Simulation summary

wurtzite MgTe by HSEsol => theoretical largest spacing between adjacent energy levels near the Fermi level 3.078 eV, theoretical HOMO-LUMO gap 3.078 eV [experiment: band gap = 3.49 eV (β, wurtzite, direct)]
HfNCl (R-3m, #166), neutral hafnium vacancy, calculated in a cell of 24 atoms by DFT-LDA => theoretical largest spacing between adjacent energy levels near the Fermi level 2.119 eV, theoretical HOMO-LUMO gap 0.088 eV [experiment: undoped HfNCl (β, R-3m): band gap = 3.5 eV (indirect, approximate)]
AlBN2 (Cm), under -0.5% of biaxial strain in the (001) plane (on the ordered crystal's own axes) by HSE06@PBE => theoretical largest spacing between adjacent energy levels near the Fermi level 3.553 eV, theoretical HOMO-LUMO gap 3.553 eV
Si6C5Ge (R3, #146), neutral silicon vacancy (site 1 of 4), calculated in a cell of 24 atoms by PBE+D3 (remark: doubtful: the moment doesn't fit the electron count, so bands are partly filled on this k-mesh) => theoretical largest spacing between adjacent energy levels near the Fermi level 0.269 eV, theoretical HOMO-LUMO gap 0.000 eV
GaAl3As4 (Pm, #6), silicon incorporated on the gallium sublattice, 1 out of 4 by GGA-PBE => theoretical largest spacing between adjacent energy levels near the Fermi level 0.898 eV, theoretical HOMO-LUMO gap 0.000 eV [experiment: undoped Ga0.25Al0.75As (alloy, F-43m): band gap = 2.0 eV (300 K, indirect, Schottky barrier photoresponse)]
SiSe2 (P21/c), Cl substituting for Se (site 1 of 4), 6.25% Cl by HSE06@PBE => theoretical largest spacing between adjacent energy levels near the Fermi level 1.489 eV, theoretical HOMO-LUMO gap 1.489 eV, total spin moment m_s of the cell 1 Bohr magnetons, largest on-site spin moment 0.230 Bohr magnetons [experiment: undoped SiSe2 (phase not stated): band gap = 2.4 eV]
GeSiO4 (Pc, #7), neutral oxygen vacancy (site 1 of 4), calculated in a cell of 24 atoms by HSE06@PBE => theoretical largest spacing between adjacent energy levels near the Fermi level 5.576 eV, theoretical HOMO-LUMO gap 5.576 eV
Bi4Sb2Te9, neutral Bi-on-Sb antisite in a sheet, 30-atom cell by HSE => theoretical largest spacing between adjacent energy levels near the Fermi level 1.265 eV, theoretical HOMO-LUMO gap 1.265 eV
In3ScAl2N6 (P31m, #157), magnesium incorporated on the indium sublattice, 1 out of 9 by GGA-PBE => theoretical largest spacing between adjacent energy levels near the Fermi level 1.458 eV, theoretical HOMO-LUMO gap 0.000 eV
Sn4S7Se (R3m, #160), neutral tin vacancy (next to 6 S), calculated in a cell of 24 atoms by HSE06@PBE => theoretical largest spacing between adjacent energy levels near the Fermi level 1.212 eV, theoretical HOMO-LUMO gap 1.212 eV
Ta2O5 (Pmmn, #59) by HSE => theoretical largest spacing between adjacent energy levels near the Fermi level 3.549 eV, theoretical HOMO-LUMO gap 3.549 eV [experiment: Ta2O5 (phase not stated): band gap = 4.0 eV (approximate)]
SrCaF4 (P4/mmm) by GGA-PBEsol => theoretical largest spacing between adjacent energy levels near the Fermi level 6.902 eV, theoretical HOMO-LUMO gap 6.902 eV
chalcopyrite ZnGeP2, neutral zinc-on-germanium antisite, calculated in a cell of 32 atoms by DFT-LDA => theoretical largest spacing between adjacent energy levels near the Fermi level 0.916 eV, theoretical HOMO-LUMO gap 0.000 eV [experiment: undoped ZnGeP2 (chalcopyrite, I-42d): band gap = 2.1 eV]
Na3AlP2 (C2/c, #15), neutral sodium vacancy (6-fold site), calculated in a cell of 24 atoms by GGA-PBE => theoretical largest spacing between adjacent energy levels near the Fermi level 1.585 eV, theoretical HOMO-LUMO gap 0.000 eV
MgCd2ZnTe4 (I-4, #82) by GGA-PBE => theoretical largest spacing between adjacent energy levels near the Fermi level 1.091 eV, theoretical HOMO-LUMO gap 1.091 eV
ScAl2GaO6 (R3) by HSEsol => theoretical largest spacing between adjacent energy levels near the Fermi level 6.273 eV, theoretical HOMO-LUMO gap 6.273 eV
Mg2GaAl3O8 (R-3m), neutral Ga-on-Mg antisite, 28-atom cell by HSE03 (remark: doubtful: the moment doesn't fit the electron count, so bands are partly filled on this k-mesh) => theoretical largest spacing between adjacent energy levels near the Fermi level 4.651 eV, theoretical HOMO-LUMO gap 0.000 eV, total spin moment m_s of the cell 0.778 Bohr magnetons, largest on-site spin moment 0.111 Bohr magnetons
Hf3ZrO8 (I-42m, #121), neutral oxygen vacancy (next to 2 Hf), calculated in a cell of 24 atoms by HSE06@PBE => theoretical largest spacing between adjacent energy levels near the Fermi level 3.342 eV, theoretical HOMO-LUMO gap 2.036 eV
Al4TeSeS2 (P3m1, #156) by HSE => theoretical largest spacing between adjacent energy levels near the Fermi level 1.048 eV, theoretical HOMO-LUMO gap 1.048 eV
Pb3ZrTi2O9 (Cmm2, #35), neutral titanium vacancy, calculated in a cell of 30 atoms by vdW-DF => theoretical largest spacing between adjacent energy levels near the Fermi level 1.097 eV, theoretical HOMO-LUMO gap 0.781 eV
InAl5N6 (Cm), B substituting for Al (site 4 of 5), 1 in 10 by HSE06@PBE => theoretical largest spacing between adjacent energy levels near the Fermi level 3.790 eV, theoretical HOMO-LUMO gap 3.790 eV
B1 ScN, neutral nitrogen vacancy, calculated in a cell of 32 atoms by GGA-PBEsol => theoretical largest spacing between adjacent energy levels near the Fermi level 0.202 eV, theoretical HOMO-LUMO gap 0.000 eV [experiment: undoped ScN (rock salt, Fm-3m): band gap = 1.2 eV (ARPES)]
Bi2Sb2Se3Te3 (Cm), neutral Bi-on-Sb antisite (site 1 of 2), 30-atom cell by HSE06@PBE => theoretical largest spacing between adjacent energy levels near the Fermi level 0.276 eV, theoretical HOMO-LUMO gap 0.276 eV
CdZn3S3Se (Cm, #8), (001) biaxial strain ε_∥ = +1.6%, ordered-cell indexing by HSE03 => theoretical largest spacing between adjacent energy levels near the Fermi level 2.337 eV, theoretical HOMO-LUMO gap 2.337 eV
ScTaO4 (Cmmm, #65), neutral scandium-on-tantalum antisite, calculated in a cell of 24 atoms by LAK (remark: doubtful: the moment doesn't fit the electron count, so bands are partly filled on this k-mesh) => theoretical largest spacing between adjacent energy levels near the Fermi level 3.698 eV, theoretical HOMO-LUMO gap 0.000 eV
GeBiSbTe4 (R3m), neutral Bi-on-Sb antisite, 28-atom cell by HSE06@PBE => theoretical largest spacing between adjacent energy levels near the Fermi level 0.621 eV, theoretical HOMO-LUMO gap 0.621 eV [experiment: undoped GeBiSbTe4 (trigonal, R-3m): band gap = 0.2 eV]
HfZrO4 (Pc, #7), neutral oxygen vacancy (site 1 of 4), calculated in a cell of 24 atoms by HSE06@PBE => theoretical largest spacing between adjacent energy levels near the Fermi level 3.862 eV, theoretical HOMO-LUMO gap 1.619 eV
W2SSe2Te (P3m1) by r²SCAN => theoretical largest spacing between adjacent energy levels near the Fermi level 0.718 eV, theoretical HOMO-LUMO gap 0.718 eV
SrZn2P2 (P-3m1, #164) by AM05 => theoretical largest spacing between adjacent energy levels near the Fermi level 0.850 eV, theoretical HOMO-LUMO gap 0.850 eV [experiment: optical gap = 1.7 eV (an indirect gap, at an unstated temperature, from a diffuse-reflectance Tauc plot, on a powder)]
SiO2 (P1, #1), germanium incorporated on the silicon sublattice (site 2 of 4), 1 out of 8 by GGA-PBE => theoretical largest spacing between adjacent energy levels near the Fermi level 4.898 eV, theoretical HOMO-LUMO gap 4.898 eV [experiment: undoped SiO2 (hexagonal, P3121): band gap = 8.9 eV (direct)]
K4NaCl5 (C2/m, #12), neutral lithium interstitial, calculated in a cell of 30 atoms by r²SCAN => theoretical largest spacing between adjacent energy levels near the Fermi level 5.782 eV, theoretical HOMO-LUMO gap 0.000 eV
Al2AsP (P-4m2, #115) by mBJ => theoretical largest spacing between adjacent energy levels near the Fermi level 2.031 eV, theoretical HOMO-LUMO gap 2.031 eV